| Formula | Space group | Method | Volume [Å³ per atom] | lab value |
|---|---|---|---|---|
| InCrO3 | Pnma | r2SCAN+rVV10 | 10.4 | - |
| Ba3Ca3InBi2 | P-62m | DFT-r2SCAN | 39.0 | - |
| orthorhombic F4 Li2 Mn1 | Cmmm | DFT-PBE | 11.7 | - |
| tetragonal cesium pentazolate (CsN<sub>5</sub>) | I4cm | DFT-HSE06 | 18.7 | - |
| tetragonal O1 S1 Y1 | I4/mmm | DFT-PBE | 18.0 | - |
| monoclinic Cr1 Mn1 Se3 V1 | Cc | DFT-r2SCAN | 19.1 | - |
| monoclinic O2 Sb2 Se3 Sr2 | C2/m | DFT-r2SCAN | 24.0 | O2 Sb2 Se3 Sr2 (P21/c): volume = 24.05 Å³/atom (295 K, diffraction) |
| tetragonal Fe2 I2 O5 Sr3 | I4/mmm | DFT-r2SCAN | 19.0 | - |
| PbFeVO5 | C2/c | r2SCAN+U | 13.4 | - |
| trigonal Ba3 Cd5 Hg1 P6 | P31m | r2SCAN+rVV10 | 25.4 | - |
| orthorhombic sodium tetrathiotantalate (Na<sub>3</sub>TaS<sub>4</sub>) | Cmc2<sub>1</sub> | DFT-PBE | 23.9 | - |
| trigonal Ca3 Cd1 Pb2 | P-3m1 | DFT-r2SCAN | 29.0 | - |
| triclinic Ga1 Li1 Mo2 O8 | P-1 | DFT-r2SCAN | 13.0 | volume = 12.93 Å³/atom (293 K, diffraction) |
| B2 MnZn | Pm-3m | DFT-r2SCAN | 14.1 | volume = 14.47 Å³/atom (diffraction) |
| TlLuSe2 | R-3m | r2SCAN+rVV10 | 27.6 | - |
| hexagonal Ge1 Pt1 Rh1 | P-62m | DFT-r2SCAN | 14.8 | - |
| tetragonal Be1 I1 Pt2 | P4/nmm | r2SCAN+rVV10 | 18.7 | - |
| tetragonal titanium oxydifluoride (TiOF<sub>2</sub>) | I4<sub>1</sub>22 | r2SCAN+U | 17.0 | - |
| rhombohedral C1 Ga1 Ta1 Ti1 | R3m | DFT-r2SCAN | 13.8 | - |
| tetragonal As1 Cr1 Ti1 | I4/mmm | DFT-r2SCAN | 15.0 | - |
| hexagonal B2 Ir3 Yb1 | P6/mmm | DFT-r2SCAN | 13.2 | - |
| orthorhombic Mo2 Na2 O13 W2 | Fmm2 | DFT-r2SCAN | 12.7 | - |
| Tl2Cu8S7 | I-4m2 | r2SCAN+rVV10 | 17.6 | - |
| hexagonal Ru1 Sb2 Zr6 | P-62m | DFT-r2SCAN | 21.8 | - |